Simulation summary

Crystal & Symmetry & Case & Theory & Remark & Mean atomic volume [Å3/atom] & experiment \\
\hline
orthorhombic Mn6WFe & Amm2 & - & PBEsol & doubtful & 11.3 & - \\
trigonal ordered Hf0.8Ti0.2SSe & P3m1 & +1% biaxial strain in the (0001) plane & rVV10 & - & 24.0 & - \\
rhombohedral Ga4Al3P3Sb4 & R3m & -0.8% biaxial strain in the (0001) plane & r2SCAN & - & 24.9 & - \\
orthorhombic Cu3AsS4 & - & - & PET-MAD-S 1.6 (machine-learned potential) & - & 18.1 & volume 18.37 Å³/atom (diffraction) \\